TiTaSi2 in Pmm2, no. 25, pressurized to 2.5 GPa
functional: GGA-PBE
N(E) within ~0.4 eV of E_F: 0.531 states/eV per atom

Ti2NBr in P-6m2, +2% biaxial strain in the (0001) plane
functional: GGA-PBEsol
atomic volume: 13.6 Å³/atom

NiSi in P63/mmc, started as NiAs type
functional: BLYP
N(E) within ~0.2 eV of E_F: 0.473 states/eV per atom
mean Fermi velocity ⟨v_F⟩: 6.788 10⁵ m/s
isotropic shear modulus μ (Hill approximation): 46.09 GPa
Hill Young's modulus E_H: 125.1 GPa
E − E(P213): -120.3 meV/atom
isotropic Poisson ratio (VRH): 0.357
experiment: NiSi (Pnma): Young's modulus = 132 GPa (average in polycrystalline thin film)

PtNi2Fe3 in P3m1, no. 156
functional: GGA-PBE
remark: doubtful: it includes the strain energy of another functional's geometry
formation energy from the elements: -0.05 eV/atom

HfZr2N3 in C2/m, C2/m order with 50% unlike pairs
functional: GGA-PBEsol
N(E) within ~0.4 eV of E_F: 0.303 states/eV per atom
energy relative to the C2/m ordering with 44% unlike pairs: 3.252 meV/atom

InBiGaAlSb4 in Aem2, no. 39
functional: r²SCAN
atomic volume: 34.2 Å³/atom

IrPt2Ni2Si4 in P3m1
functional: RPBE
N(E) within ~0.2 eV of E_F: 0.433 states/eV per atom

Ti3Mo3C2N4 in P-3m1
functional: PET-MAD-S 1.6 (machine-learned potential)
atomic volume: 10.2 Å³/atom

TlI in Fm-3m
functional: PBE+SOC
isotropic shear modulus μ (Hill approximation): 5.92 GPa
Hill Young's modulus E_H: 15.55 GPa
elastic tensor component C11: 32.21 GPa
elastic tensor component C12: 4.67 GPa
elastic tensor component C44: 3.09 GPa

delafossite CuTaN2, -2% strain applied along the [1-100] axis
functional: PET-OMAD-S (machine-learned potential)
strain energy E_s: 3.888 meV/atom
tension-positive uniaxial stress: -5.370 GPa

Cr2CN in R-3m, no. 166, spins antiparallel between neighbouring (0001) planes
functional: GGA-PBE
maximum spin magnetic moment on a single atom: 2.019 Bohr magnetons
E − E(FM start): -16.42 meV per Cr atom

LaIn2N3 in P-3m1, no. 164
functional: GGA-PBEsol
remark: doubtful
ε_s: 64.5

ZnGa2S2Se2 in Cmm2
functional: GGA-PBEsol
remark: doubtful: it includes the strain energy of another functional's geometry
formation energy from the elements: -0.67 eV/atom

LiNbO3-type MgSiO3, +2.4% equibiaxial strain in (0001), other strain components zero
functional: GGA-PBE
ε_s: 17.1
experiment: unstrained MgSiO3 (phase not stated): static permittivity = 6 (ceramic, at 1 MHz)

Ti3Pt in Pm-3n, no. 223
functional: PET-OMat-S (machine-learned potential)
atomic volume: 16.0 Å³/atom
experiment: volume = 15.91 Å³/atom (diffraction)

Ba2Fe3AgO6 in Fmmm, no. 69
functional: r²SCAN
magnetic moment per atom: 0.00 μB per atom

CPH6F, sheet
functional: GGA-PBEsol
remark: doubtful
electron affinity: 2.60 eV

NbTa in P4/mmm
functional: DFT-LDA
atomic volume: 17.5 Å³/atom

ordered Mo0.5W0.5O3 in P4/mmm, no. 123, biaxially strained by +1% in the (001) plane
functional: DFT-LDA
remark: without LO-TO splitting
highest-frequency Γ mode without LO–TO splitting: 981 cm⁻¹

YTlBr4 in Cmmm, no. 65, +1.5% strain applied along the [001] axis
functional: GGA-PBEsol
remark: without LO-TO splitting
highest-frequency Γ mode without LO–TO splitting: 194 cm⁻¹

ordered Hf0.75Ti0.25O2 in C222, no. 21, biaxially strained by +2% in the (001) plane
functional: r²SCANh
calculated band gap E_g: 4.34 eV

GeSn3Se4 in Cm, at 2 GPa
functional: rev-vdW-DF2
theoretical density: 6.095 g cm⁻³
mean nearest-neighbour (NN) spacing: 2.814 Å
mean radius of the first coordination shell around the selenium site: 2.883 Å

Hf2TiSnS8, sheet
functional: HSEsol
calculated E_g^dir: 1.700 eV

MgZn2O3 in P3m1, no. 156
functional: r²SCAN
isotropic shear modulus μ (Hill approximation): 44.33 GPa
Hill Young's modulus E_H: 120.4 GPa
elastic tensor component C11: 223.0 GPa
elastic tensor component C12: 110.8 GPa
elastic tensor component C13: 91.45 GPa